DFT results

SevenNet-0 (machine-learned potential) predicts that Co2Pt3Ni2 (I4mm, tetragonal) (uniaxial strain ∥ [110]: +1.2%) has a cell volume per atom of 13.0 A^3/atom.

DFT (PBEsol) gives CsAgBr2I (I4/mmm, tetragonal) a cell volume per atom of 32.9 A^3/atom.

DFT (PBEsol) gives K2TeBrCl5 (I4mm, tetragonal) (uniaxial strain ∥ [100]: -1.2%) a cell volume per atom of 28.8 A^3/atom.

PET-OMAD-S+D3(BJ) (machine-learned potential) predicts that Mg3PN3 (P6_3/mmc, hexagonal) (at p = 1.5 GPa) has a cell volume per atom of 12.6 A^3/atom.

r2SCAN meta-GGA predicts that Cr5Si (Cmmm, orthorhombic) has a cell volume per atom of 11.2 A^3/atom.

HSE06 hybrid DFT predicts that TiNi6Ge (P4/mmm, tetragonal) has a cell volume per atom of 11.2 A^3/atom.

PET-OMAD-S (machine-learned potential) predicts that AuInSe2 (R-3m, rhombohedral) has a cell volume per atom of 27.2 A^3/atom.

PET-MAD-S 1.6 (machine-learned potential) gives CaIrIn2 (Cmcm, orthorhombic) a cell volume per atom of 22.4 A^3/atom.

DFT (PBEsol) gives Sc5Ga4 (C2/m) a cell volume per atom of 19.0 A^3/atom.

vdW-DF3-opt1 predicts that Ca2Au2STeF2 (P4mm) has a cell volume per atom of 18.4 A^3/atom.

PET-OMat-S (machine-learned potential) predicts that CeY3Rh4P4 (C2, monoclinic) (+1% (001) biaxial strain) has a cell volume per atom of 19.0 A^3/atom.

PET-MAD-S 1.6 (machine-learned potential) gives TiNb2Mo3 (Cmmm, orthorhombic) (-0.75% (010) biaxial strain) a cell volume per atom of 16.5 A^3/atom.

r2SCAN meta-GGA predicts that SrZnF4 (I4_1/a, tetragonal) has a cell volume per atom of 14.4 A^3/atom. When it is measured, the volume is 14.42 Å³/atom (diffraction).

rVV10 gives Ge2Te (Cmcm, orthorhombic) a cell volume per atom of 29.4 A^3/atom.

r2SCAN meta-GGA gives Sn2Si4GeC (Pm, monoclinic) a cell volume per atom of 20.9 A^3/atom.

DFT (PBEsol) gives MgV2O5 (Cmcm, orthorhombic) a cell volume per atom of 12.6 A^3/atom.

r2SCAN+D3(BJ) gives PtV2S6 (C2/m, monoclinic) (at p = 6 GPa) a cell volume per atom of 15.8 A^3/atom.

PET-MAD-S 1.6 (machine-learned potential) predicts that Cd2Be6S5Te3 (P3m1, trigonal) has a cell volume per atom of 19.9 A^3/atom.

SevenNet-l3i5 (machine-learned potential) gives TlBr2I (P6_3/mmc, hexagonal) a cell volume per atom of 50.3 A^3/atom.

DFT (PBEsol) predicts that Sr2Cu2TiSe5 (C2/m, monoclinic) has a cell volume per atom of 22.0 A^3/atom.

MACE-MPA-0 (machine-learned potential) predicts that NbMnRuGa (F-43m, cubic) has a cell volume per atom of 14.5 A^3/atom.

PET-OMat-S (machine-learned potential) gives Co3Ga2In2 (R-3m, rhombohedral) (+0.75% (10-10) biaxial strain) a cell volume per atom of 15.4 A^3/atom.

PET-OMat-S (machine-learned potential) gives LaPdCuLi (R3m, rhombohedral) a cell volume per atom of 20.3 A^3/atom.

optB88-vdW gives NbRu3 (I4/mmm, tetragonal) (uniaxial strain ∥ [001]: -2.4%) a cell volume per atom of 14.7 A^3/atom.